rVV10 predicts that beta-white elemental phosphorus (at p = 1 GPa) has a volume of 24 Å^3/atom. As measured, P (P-1) at ambient pressure has a volume of 26.47 Å³/atom (158 K, diffraction). DFT (LDA) predicts that InGaAl2AsPSb2 [P1, #1] (remark: doubtful) has an electron effective mass m* of 0.07 m_e. DFT-r2SCAN predicts that K3RbGe2As4 [Cm, #8] (uniaxial strain ∥ [100]: -2%) (remark: doubtful) has an average ε_∞ of 6.061 and a n_avg (long-wavelength limit, mean over directions) of 2.462. DFT-r2SCAN gives Zn4SnS5 [I4/mmm, #139] a volume of 18 Å^3/atom.